First-principles data

Compound & Symmetry & Functional & Calculated band gap [eV] & observed \\
\hline
KSbO$_{3}$ & R-3 & DFT-HSE06 & 4.64 & - \\
barium manganese niobium oxide (Ba$_{4}$Mn$_{2}$Nb$_{2}$O$_{11}$) & C2/m & r2SCAN+U & 1.54 & - \\
Zr2Br3Cl & P21/m & DFT-HSE06 & 1.03 & - \\
Sr$_{2}$NI & R-3m & DFT-HSE06 & 2.84 & - \\
intermetallic BaSrPb & Pnma & DFT-HSE06 & 0.45 & - \\
ytterbium vanadium oxide (Yb$_{2}$VO$_{4}$) & Pbca & r2SCAN+U & 0.00 & - \\
yttrium rhodium hydride (YRh$_{2}$H$_{6}$) & C2/m & DFT-r2SCAN & 0.00 & - \\
Mn4Ni3Pt & P4/mmm & DFT-r2SCAN & 0.00 & - \\
AmBO$_{3}$ & Pnma & DFT-HSE06 & 3.42 & - \\
RbBiP2O7 & P1 & DFT-r2SCAN & 5.04 & - \\
intermetallic TiNi$_{2}$Cu & Pmmn & DFT-r2SCAN & 0.00 & - \\
Cs2TiF6 & P-3m1 & DFT-HSE06 & 7.29 & - \\
CsFeSeS & C2/m & r2SCAN+rVV10 & 1.26 & - \\
lithium cadmium aluminum telluride (Li$_{2}$CdAl$_{2}$Te$_{5}$) & C2 & HSEsol & 2.94 & - \\
cesium silver tin arsenide (Cs$_{3}$Ag$_{2}$SnAs$_{3}$) & P-62m & HSEsol & 0.37 & - \\
CCl4 & P21/c & r2SCAN+D4 & 4.69 & - \\
AgF₆Hg₂Na & R3, No. 146 & DFT-HSE06 & 2.17 & - \\
K₅RbS₃ & I-4m2, No. 119 & r2SCAN+rVV10 & 2.58 & - \\
ThOS & P4/nmm & DFT-HSE06 & 2.00 & optical gap = 2.22 eV (at an unstated temperature, by optical absorption, on a single crystal) \\
SnP$_{2}$Se$_{2}$S$_{4}$ & P1 & DFT-HSE06 & 1.54 & - \\
calcium iridium boride (Ca$_{2}$Ir$_{9}$B$_{6}$) & R-3m & DFT-r2SCAN & 0.00 & - \\
cesium silver gold chloride (Cs$_{2}$AgAuCl$_{6}$) & P4/mmm & DFT-HSE06 & 0.00 & - \\
rubidium scandium oxide (RbSc$_{3}$O$_{5}$) & P-6m2 & DFT-HSE06 & 4.66 & - \\
GeCl$_{2}$ & P4$_{2}$/mnm & DFT-HSE06 & 2.70 & - \\